Simulation summary

PBEsol run on HfNb₃Si₄ (Pmmn, orthorhombic) finished: a-axis lattice constant = 3.591 angstrom, b-axis length = 7.520 angstrom, lattice parameter c = 9.438 angstrom, D_calc = 7.421 g cm⁻³, mean nearest-neighbour distance = 2.597 angstrom
PBE run on cubic perovskite CsCdF3 (Pm-3m) finished: a-axis lattice constant = 4.559 angstrom, D_calc = 5.299 g cm⁻³, mean nearest-neighbour distance = 2.468 angstrom [experiment: a = 4.47 Å, density = 5.639 g/cm³ (perovskite (cubic), 298 K, X-ray)]
PBE+D3(BJ) run on As₄P₃Cl₃ (Pc, monoclinic) finished: a-axis lattice constant = 3.679 angstrom, b-axis length = 9.961 angstrom, lattice parameter c = 13.30 angstrom, D_calc = 3.481 g cm⁻³, mean nearest-neighbour distance = 2.313 angstrom, conventional-cell β = 102.5 °
PBE run on TiWRu3Ni3 (Pmm2) finished: a-axis lattice constant = 3.693 angstrom, b-axis length = 3.757 angstrom, lattice parameter c = 7.583 angstrom, D_calc = 11.22 g cm⁻³, mean nearest-neighbour distance = 2.618 angstrom
PBEsol run on InGa₄AlP₆ (R3, rhombohedral), -2% equibiaxial strain in (0001) finished: a-axis lattice constant = 6.598 angstrom, lattice parameter c = 19.40 angstrom, D_calc = 4.130 g cm⁻³, mean nearest-neighbour distance = 2.341 angstrom, shortest Ga nearest-neighbour distance = 2.315 angstrom, distance from Ga to its farthest first-shell neighbor = 2.382 angstrom
r2SCAN run on Na₂ZnSiO₄ (Pc, monoclinic) finished: a-axis lattice constant = 5.229 angstrom, b-axis length = 5.445 angstrom, lattice parameter c = 8.726 angstrom, D_calc = 3.390 g cm⁻³, mean nearest-neighbour distance = 1.834 angstrom, conventional-cell β = 126.7 ° [experiment: a = 5.24 Å (diffraction, on the paper's own axes), density = 3.4 g/cm³ (single crystal)]
r2SCAN+D3(BJ) run on Hf₃ZrSe₈ (C2/m, monoclinic), -1% equibiaxial strain in (100) finished: a-axis lattice constant = 12.44 angstrom, b-axis length = 7.436 angstrom, lattice parameter c = 6.435 angstrom, D_calc = 7.022 g cm⁻³, mean nearest-neighbour distance = 2.656 angstrom, shortest Hf nearest-neighbour distance = 2.654 angstrom
PBEsol run on Ni₂GaAs (Pmc2₁, orthorhombic), -1% equibiaxial strain in (001) finished: a-axis lattice constant = 3.485 angstrom, b-axis length = 5.623 angstrom, lattice parameter c = 5.353 angstrom, D_calc = 8.295 g cm⁻³, mean nearest-neighbour distance = 2.330 angstrom, shortest Ga nearest-neighbour distance = 2.362 angstrom
r2SCAN run on rock-salt InAs, -0.8% equibiaxial strain in (111) finished: a-axis lattice constant = 5.670 angstrom, D_calc = 6.915 g cm⁻³, mean nearest-neighbour distance = 2.835 angstrom, shortest In nearest-neighbour distance = 2.835 angstrom, distance from In to its farthest first-shell neighbor = 2.835 angstrom, lattice strain Δd/d0 of the (111) planes = 0.692 % [experiment: unstrained InAs (sphalerite, F-43m): density = 5.66 g/cm³]
r2SCAN+D3(BJ) run on VGe₂Sb (P3m1, trigonal) finished: a-axis lattice constant = 3.913 angstrom, lattice parameter c = 20.41 angstrom, D_calc = 5.854 g cm⁻³, mean nearest-neighbour distance = 2.561 angstrom
PBE run on NiPt₃Si₄ (Pm, monoclinic) finished: a-axis lattice constant = 5.502 angstrom, b-axis length = 3.572 angstrom, lattice parameter c = 5.942 angstrom, D_calc = 10.75 g cm⁻³, mean nearest-neighbour distance = 2.390 angstrom, conventional-cell β = 90.20 °
PBEsol run on chalcopyrite ZnSnP2 (I-42d), +1.5% uniaxial strain along [001] finished: a-axis lattice constant = 5.596 angstrom, lattice parameter c = 11.45 angstrom, D_calc = 4.558 g cm⁻³, mean nearest-neighbour distance = 2.406 angstrom, shortest Sn nearest-neighbour distance = 2.522 angstrom, distance from Sn to its farthest first-shell neighbor = 2.522 angstrom [experiment: unstrained ZnSnP2 (I-42d): a = 5.651 Å; unstrained ZnSnP2 (chalcopyrite, I-42d): density = 4.52 g/cm³ (298 K, X-ray)]